Calculations on BiCdO₂I (I4mm) with HSE06 yield a computed smallest valence-to-conduction band separation at the same k-point of 2.75 eV. Experimentally, BiCdO2I (alloy, I4/mmm) has a band gap of 2.52 eV (nanostructure, optical absorption edge). Calculations on CaGa₂O₄ (Fd-3m) with HSE06 yield a computed smallest valence-to-conduction band separation at the same k-point of 4.60 eV, a ρ of 4.94 g/cm3 and an energy relative to competing phases of 102 meV/atom. Calculations on BaTi₂SnO₆ (R3m) with HSE06 yield a computed smallest valence-to-conduction band separation at the same k-point of 2.77 eV. With r2SCAN, we obtain for RbPdH₃ (I4/mcm) a computed smallest valence-to-conduction band separation at the same k-point of 0.65 eV. Calculations on RbBiSbF7 (Pmn21) with HSE06 yield a computed smallest valence-to-conduction band separation at the same k-point of 5.45 eV and a computed band gap with SOC of 4.73 eV. Calculations on TlAgSe (Pnma) with HSE06 yield a computed smallest valence-to-conduction band separation at the same k-point of 1.20 eV. With HSE06, we obtain for ZnThN₂ (R-3m) a computed smallest valence-to-conduction band separation at the same k-point of 3.14 eV. With HSE06, we obtain for TlTaWO6 (Imma) a computed smallest valence-to-conduction band separation at the same k-point of 4.36 eV. With HSE06, we obtain for InBO₂ (P6₃/m) a computed smallest valence-to-conduction band separation at the same k-point of 2.47 eV. With HSE06, we obtain for MoO₃ (Cmcm) a computed smallest valence-to-conduction band separation at the same k-point of 2.75 eV. In experiments on MoO3 (orthorhombic alpha-MoO3, Pnma), the smallest direct gap is 3.2 eV (nanostructure, diffuse reflectance spectroscopy). With r2SCAN, we obtain for RbGeBrF₃ (P1) a computed smallest valence-to-conduction band separation at the same k-point of 3.98 eV. With HSE06, we obtain for Ba2PbWO6 (R-3) a computed smallest valence-to-conduction band separation at the same k-point of 3.09 eV, a computed band gap with SOC of 2.80 eV, a ρ of 7.85 g/cm3 and an energy relative to competing phases of 68 meV/atom. Calculations on CsCu₂I₃ (Cmcm) with HSE06 yield a computed smallest valence-to-conduction band separation at the same k-point of 3.47 eV, a ρ of 4.65 g/cm3 and an energy relative to competing phases of -8 meV/atom. In experiments on CsCu2I3 (Cmcm), the density is 5.01 g/cm³ (single crystal). With HSE06, we obtain for TlReO4 (I41/a) a computed smallest valence-to-conduction band separation at the same k-point of 3.82 eV. With HSE06, we obtain for K₃(N₃)₂Cl (P4/mmm) a computed smallest valence-to-conduction band separation at the same k-point of 5.19 eV. With HSE06, we obtain for InBF₄ (Pnma) a computed smallest valence-to-conduction band separation at the same k-point of 5.38 eV. With HSE06, we obtain for ScAl₂N₃ (R3m) a computed smallest valence-to-conduction band separation at the same k-point of 4.35 eV. With r2SCAN, we obtain for Sr4PtO6 (R-3c) a computed smallest valence-to-conduction band separation at the same k-point of 2.66 eV. With HSE06, we obtain for CsLiSO3·2H2O (Cm) a computed smallest valence-to-conduction band separation at the same k-point of 6.38 eV. With HSE06, we obtain for B2S3 (P-6c2) a computed smallest valence-to-conduction band separation at the same k-point of 2.77 eV. With B3LYP, we obtain for Chevrel-phase Li₂Mo₃S₄ a computed smallest valence-to-conduction band separation at the same k-point of 2.75 eV and a ρ of 4.60 g/cm3. Calculations on CuAuH₂Se₂ (P2/c) with HSE06 yield a computed smallest valence-to-conduction band separation at the same k-point of 2.52 eV. Calculations on CaP₂O₆ (C2/c) with HSE06 yield a computed smallest valence-to-conduction band separation at the same k-point of 7.81 eV. With HSE06, we obtain for CsRbSn₂Br₆ (Amm2) a computed smallest valence-to-conduction band separation at the same k-point of 1.07 eV. With r2SCAN, we obtain for K₂Sn₂Ge₂O₇ (P-3m1) a computed smallest valence-to-conduction band separation at the same k-point of 3.47 eV. With HSE06, we obtain for LuBeF5 (Pnma) a computed smallest valence-to-conduction band separation at the same k-point of 9.73 eV. Calculations on CsTlI2 (P4/mmm) with r2SCAN+rVV10 yield a computed smallest valence-to-conduction band separation at the same k-point of 3.40 eV. Calculations on Rb₂UO₄ (I4/mmm) with HSE06 yield a computed smallest valence-to-conduction band separation at the same k-point of 3.96 eV and a computed band gap with SOC of 3.11 eV. With HSE06, we obtain for Rb₂TlAsF₆ (Fm-3m) a computed smallest valence-to-conduction band separation at the same k-point of 3.42 eV. With HSE06, we obtain for CsLuCdTe₃ (Cmcm) a computed smallest valence-to-conduction band separation at the same k-point of 2.26 eV. Calculations on NaCuO2 (C2/m) with HSE06 yield a computed smallest valence-to-conduction band separation at the same k-point of 2.98 eV, a ρ of 4.26 g/cm3 and an energy relative to competing phases of 5 meV/atom. With HSE06, we obtain for Ga₅Te₆Cl₃ (Pm) a computed smallest valence-to-conduction band separation at the same k-point of 1.36 eV.